Q: What does r2SCAN+U+rVV10 give for monoclinic BF7Mn2 [C2]?
A: The calculated bandgap is 4.40 eV.

Task: estimate the DFT-HSE06 result for OsGe4P4 [P1].
Answer: calculated bandgap 1.84 eV

Q: What does DFT-HSE06 give for tetragonal H2InRb [I41/amd]?
A: The calculated bandgap is 1.07 eV.

Q: What does DFT-r2SCAN give for monoclinic Al3Fe4Mn5 [C2/m]?
A: The calculated bandgap is 0.00 eV.

Task: estimate the DFT-HSE06 result for tetragonal BaCaH5Ir [P4/nmm].
Answer: calculated bandgap 1.04 eV

Task: estimate the DFT-r2SCAN result for EuPdAu4 [R3m].
Answer: calculated bandgap 0.00 eV

Q: What does r2SCAN+rVV10 give for monoclinic AuInSe4Si [C2/c]?
A: The calculated bandgap is 1.63 eV.

Task: estimate the DFT-HSE06 result for tetragonal Eu2NO [P4/mmm].
Answer: calculated bandgap 0.00 eV

Task: estimate the DFT-HSE06 result for orthorhombic BrIO4Ta2 [Amm2].
Answer: calculated bandgap 1.55 eV

Task: estimate the DFT-HSE06 result for CsRbMgGe4 [F-43m].
Answer: calculated bandgap 1.59 eV

Task: estimate the DFT-HSE06 result for trigonal Br2Pb2Te [P-3m1].
Answer: calculated bandgap 2.24 eV

Task: estimate the DFT-r2SCAN result for LiFe2O3 [P21].
Answer: calculated bandgap 1.01 eV

Q: What does DFT-r2SCAN give for orthorhombic GePtY [Amm2]?
A: The calculated bandgap is 0.00 eV.

Q: What does r2SCAN+D4 give for rhombohedral SeTeW [R3m]?
A: The calculated bandgap is 1.04 eV.

Q: What does DFT-r2SCAN give for orthorhombic Mn2O7V2 [Fdd2]?
A: The calculated bandgap is 1.16 eV.
As measured, Mn2O7V2 (beta, monoclinic thortveitite-like, C2/m) has a band gap of 1.75 eV (powder, UV-vis diffuse reflectance).

Q: What does DFT-HSE06 give for trigonal AgInP2Se6 [P-31c]?
A: The calculated bandgap is 1.49 eV.